Simulation summary

| crystal | space group | case | method | result | expt. |
|---|---|---|---|---|---|
| CuPd2AuSn2 | P-3m1 | - | GGA-PBE | volume 17.7 Å³/atom | - |
| tetragonal PdPt₂Ni₃Si₆ | #99 | - | optB88-vdW | DOS near EF (about ±0.4 eV) 0.287 states/eV per atom | - |
| trigonal SnGe₃ | #156 | +1.6% (0001) biaxial strain | DFT-LDA | volume 25.2 Å³/atom | - |
| GeSi2N4 | Pm | +0.5% biaxial strain in the (100) plane | GGA-PBEsol | hole effective mass mh* harmonically averaged over directions 1.160 mₑ; strain-induced change in total energy 0.551 meV per atom; mean in-plane stress (negative in compression) 2.023 GPa | - |
| K2NiF4-type strontium orthostannate | #139 | +0.8% (110) biaxial strain | r²SCAN | strain along the (110) plane normal -0.613 % | - |
| FeCo7 | P4/mmm | - | DFT-LDA | magnetization M 1.63 μ_B/atom | - |
| δ-TiH2 | Fm-3m | at 1.5 GPa | rev-vdW-DF2 | DOS near EF (about ±0.2 eV) 0.575 states/eV per atom; average Fermi velocity 1.923 10⁵ m/s | - |
| monoclinic Ag₇CuNi₄Sn₄ | #6 | under biaxial strain of +2% in the (010) plane, other dimensions fixed | DFT-LDA | DOS near EF (about ±0.4 eV) 0.474 states/eV per atom | - |
| tetragonal Li₆PAs | #123 | - | DFT-LDA | DOS near EF (about ±0.2 eV) 0.445 states/eV per atom | - |
| tetragonal Ta₂NbRu₃ | #123 | - | GGA-PBEsol | a 3.040 Å; lattice constant c 10.12 Å; theoretical density 13.46 g/cm3; mean NN distance 2.685 Å; min. Ru–1NN distance 2.636 Å; maximum first-shell bond length around ruthenium 3.206 Å | - |
| lonsdaleite (C) | P63/mmc | - | DFT-LDA | volume 5.5 Å³/atom | volume = 5.66 Å³/atom (diffraction) |
| monoclinic Pb₆SeS₅ | #12 | +0.75% (010) biaxial strain | GGA-PBE | electron effective mass 0.16 mₑ | - |